Calculated properties

According to DFT-PBEsol, AlTaO4 (C2/m) (-1% biaxial strain in the (001) plane) has a mean atomic volume of 12 A^3/atom. In the lab, unstrained AlTaO4 (C2/m) shows a volume of 11.73 Å³/atom (diffraction).
At the DFT-PBEsol level, NaCuHfN2 (P-4m2) (remark: doubtful) shows an orientationally averaged electronic relative permittivity εr,∞ of 6.750 and a n_avg (long-wavelength limit, mean over directions) of 2.598.
According to DFT-r2SCAN, TiScO3 (P3m1) (at 5 GPa) has a mean density of states in a window of roughly ±0.2 eV centred on EF of 0.404 states/eV per atom, an electron spin polarization in an energy window around EF of 100 % and a largest on-site spin moment of 0.886 μB.
According to PET-OMat-S (machine-learned potential), Pb2Ge5Si5 (P3m1) has a compression modulus of 56 GPa.
At the MS2 level, La2CrN2O2 (P-6m2) (at 3 GPa) shows a mean density of states in a window of roughly ±0.2 eV centred on EF of 0.160 states/eV per atom, an electron spin polarization in an energy window around EF of 98.50 % and a largest on-site spin moment of 2.612 μB.
According to PET-OMAD-S (machine-learned potential), CaBSiN (P4/nmm) (remark: without LO-TO splitting) has a highest optical phonon frequency at Γ of 1199 cm-1.
At the DFT-PBEsol level, B5P2As2Sb (Imm2) shows a harmonic average of the effective mass of holes over crystal directions of 0.255 m_e, a G_VRH of 125.8 GPa, an E_Hill of 291.6 GPa, an isotropic Poisson ratio (VRH) of 0.159 and a Vickers hardness HV from an empirical formula of 19.00 GPa.
According to r²SCAN+D3(BJ), MgZn2S2Te (Imm2) has an effective mass of electrons of 0.19 m_e.
According to GW (G0W0@PBE), AlN (Fm-3m) has a computed E_gap of 6.2 eV. Measurements on AlN (phase not stated) find a band gap of 6.2 eV (298 K, second group's measurement, ±0.1 eV, optical absorption).
According to DFT-PBE, LaLuO3 (C2/m) (+0.75% uniaxial strain along [010]) has an effective mass of electrons of 1.32 m_e.
According to PBE+U, CrI2O7 (Cmcm) has a cell length a of 10.43 Å, a b-axis lattice constant of 8.366 Å and a lattice constant c of 7.137 Å.
According to PBE+U, RbK2FeF5 (P4/mbm) has a total magnetic moment per atom of 0.4 Bohr magnetons per atom.